Calculated properties

compound, space group, functional, result, experiment
NbNi4Al5, P4/mmm, r2SCAN meta-GGA, niobium 4d occupation number per atom 4.4; Nb 4d-band center vs. E_F (occupied states) -2.30 eV; nickel 3d occupation number per atom 9.0; Ni 3d-band center vs. E_F (occupied states) -2.41 eV; aluminum 3p occupation number per atom 2.3; Al 3p-band center vs. E_F (occupied states) -4.36 eV, -
Y3Mg2Ir2PtZn, #38, r2SCAN meta-GGA, C_abs/V of a small sphere in water (400–700 nm) 16 μm²/μm³; C_abs/V of a small sphere in water (700–1350 nm) 4.4 μm²/μm³, -
Cs4CdP2, #166, HSE06 hybrid DFT, calculated direct band gap 1.73 eV; calculated band-gap energy (incl. SOC) 1.39 eV, -
FeAlW2O8, #2, HSE06 hybrid DFT, max. abs. magnetic moment per Fe atom (within atomic spheres) 3.87 Bohr magnetons; max. abs. magnetic moment per W atom (within atomic spheres) 0.35 Bohr magnetons, -
C6H9IS3, #2, r2SCAN+rVV10, hole effective mass m_h* at 2° from [010] 4.7 m_0; m_h* (4° from a*) 36 m_0, -
RbSr2CdF8, #47, r2SCAN meta-GGA, minimum F–F interatomic distance 1.92 Å; distance between the nearest cadmium and fluorine atoms 2.38 Å; distance between the nearest strontium and fluorine atoms 2.44 Å; distance between the nearest rubidium and fluorine atoms 2.76 Å, -
ordered BiSb0.5As1.5, #59, r2SCAN+rVV10, C_abs/V of a small sphere in water (400–700 nm) 3.4 μm²/μm³; C_abs/V of a small sphere in water (700–1350 nm) 0.90 μm²/μm³, -
CsTlSc2S4, #187, r2SCAN meta-GGA, cesium 5p occupation number per atom 5.9; occupied Cs 5p band center relative to the valence band maximum -9.07 eV; thallium 6s occupation number per atom 1.8; occupied Tl 6s band center relative to the valence band maximum -4.46 eV; thallium 6p occupation number per atom 0.9; scandium 3d occupation number per atom 1.6, -
LiBaPt2Sn2, #164, r2SCAN meta-GGA, unscreened Drude plasma energy 4.95 eV; smallest principal value of unscreened ħω_p 1.28 eV; energy of the lowest-lying plasmon 11.44 eV; negative of the ratio of the real to the imaginary part of the permittivity at 633 nm 0.12; solar absorptivity of the opaque material 40 %; daylight transmission at 10 nm thickness 40 %, -
C10H17NO3, P21, r2SCAN+rVV10, "m*_h,a 3.5 m_0; b-axis hole effective mass 37 m_0", -
Ba4WN4I2, #4, r2SCAN+rVV10, distance between the nearest tungsten and nitrogen atoms 1.85 Å; distance between the nearest barium and nitrogen atoms 2.64 Å; distance between the nearest barium and iodine atoms 3.33 Å, -
Mn2PS6, #162, HSE06 hybrid DFT, calculated direct band gap 0.36 eV, -
Ac2HfP2N6, #166, r2SCAN meta-GGA, ab-plane hole mass 1.2 m_0; m_h* along c 0.40 m_0, -
Ca5Mg3, I4/mcm, r2SCAN meta-GGA, "plasma frequency 3.72 eV; Fermi-surface rms average of v_F 4.53 ×10⁵ m/s; product of electrical resistivity ρ and carrier mean free path λ 17.2 ×10⁻¹⁶ Ω m²; ω_p,min 3.67 eV; largest principal plasma frequency 3.82 eV; electrical resistivity times electron mean free path (ρ·λ) for transport along the best axis 17.0 ×10⁻¹⁶ Ω m²", -
Ag3Au5, #25, r2SCAN meta-GGA, formation enthalpy -0.06 eV/atom, -
CaHg3F8, Pm-3m, HSE06 hybrid DFT, calculated direct band gap 3.71 eV; calculated band-gap energy (incl. SOC) 3.38 eV; calculated SOC-corrected minimum direct gap 3.38 eV, -
Ca2MnWN4, #31, r2SCAN meta-GGA, cohesive energy per atom with spin-orbit coupling (SOC) 5.30 eV/atom, -
La3SbP, Pnma, r2SCAN+rVV10, μ_0M 0.070 T; spin polarization at the Fermi level -7 %, -
Zr2NbZn, #123, r2SCAN meta-GGA, (ρλ)_max (worst transport axis) 13.3 ×10⁻¹⁶ Ω m², -
C4H5LiO2, #15, r2SCAN+rVV10, electron mass 12° off the [101] direction 3.7 m_0; effective electron mass in the b direction 6.6 m_0; conduction-band effective mass at 22° from the c axis 24 m_0, -
Ni6ZnSb, P-6m2, r2SCAN meta-GGA, density of states at the Fermi energy 0.63 per eV per atom, -
MgNbOsGa, F-43m, r2SCAN meta-GGA, distance to the convex hull 10 meV per atom; cohesive energy 5.04 eV/atom; density 10.15 g/cm³; E_form (SOC) -0.261 eV/atom, -
MgZrPt2Zn2, P-3m1, r2SCAN meta-GGA, zirconium 4d occupation number per atom 3.2; Zr 4d-band center vs. E_F (occupied states) -2.68 eV; platinum 5d occupation number per atom 9.2; Pt 5d-band center vs. E_F (occupied states) -3.53 eV; zinc 3d occupation number per atom 10; Zn 3d-band center vs. E_F (occupied states) -7.39 eV, -
CsZn4(BO3)(PO4)2, #11, r2SCAN meta-GGA, mean atomic volume 14.7 Å³ per atom, "volume = 14.74 Å³/atom (296 K, diffraction)"
TaS2, #194, r2SCAN+rVV10, logarithmic volume derivative of the magnetic moment 0.69; B 29.1 GPa, -
AgPoF6, #225, r2SCAN meta-GGA, imaginary part of the dielectric constant due to interband transitions at 0.5 eV 2.0; imaginary part of the dielectric constant due to interband transitions at 0.75 eV 8.3; imaginary part of the dielectric constant due to interband transitions at 1 eV 11; imaginary part of the dielectric constant due to interband transitions at 1.25 eV 1.5; imaginary part of the dielectric constant due to interband transitions at 1.5 eV 0.02; imaginary part of the dielectric constant due to interband transitions at 2 eV 0.12, -
RaCuAmS3, #63, r2SCAN meta-GGA, Ra 6d contribution to N(E_F) in states per eV per Ra atom 0.047; Cu 3d contribution to N(E_F) in states per eV per Cu atom 0.10; Am 6d contribution to N(E_F) in states per eV per Am atom 0.055; Am 5f contribution to N(E_F) in states per eV per Am atom 1.83; S 3p contribution to N(E_F) in states per eV per S atom 0.18, -
ordered Rb0.2K0.8H, #12, HSE06 hybrid DFT, calculated band gap E_g 4.32 eV, -
Sr2Pt, #58, r2SCAN meta-GGA, unscreened Drude plasma energy 1.60 eV; smallest principal value of unscreened ħω_p 1.52 eV; energy of the lowest-lying plasmon 7.02 eV; negative of the ratio of the real to the imaginary part of the permittivity at 633 nm 0.63; solar absorptivity of the opaque material 50 %; daylight transmission at 10 nm thickness 50 %, -
CaSn(SO4)2, #164, r2SCAN meta-GGA, B 65.3 GPa, -
La6RhAg2C, #14, r2SCAN meta-GGA, electric field gradient (EFG) V_zz at rhodium nuclei -0.99 ×10²¹ V/m²; EFG asymmetry (Rh) 0.97; electric field gradient (EFG) V_zz at silver nuclei -4.98 ×10²¹ V/m²; EFG asymmetry (Ag) 0.85; electric field gradient (EFG) V_zz at carbon nuclei -0.19 ×10²¹ V/m²; EFG asymmetry (C) 0.90, -
La2Rh4Bi3, Cmce, r2SCAN meta-GGA, imaginary part of the dielectric constant due to interband transitions at 0.5 eV 52; imaginary part of the dielectric constant due to interband transitions at 0.75 eV 48; imaginary part of the dielectric constant due to interband transitions at 1 eV 34; imaginary part of the dielectric constant due to interband transitions at 1.25 eV 30; imaginary part of the dielectric constant due to interband transitions at 1.5 eV 24; imaginary part of the dielectric constant due to interband transitions at 2 eV 18, -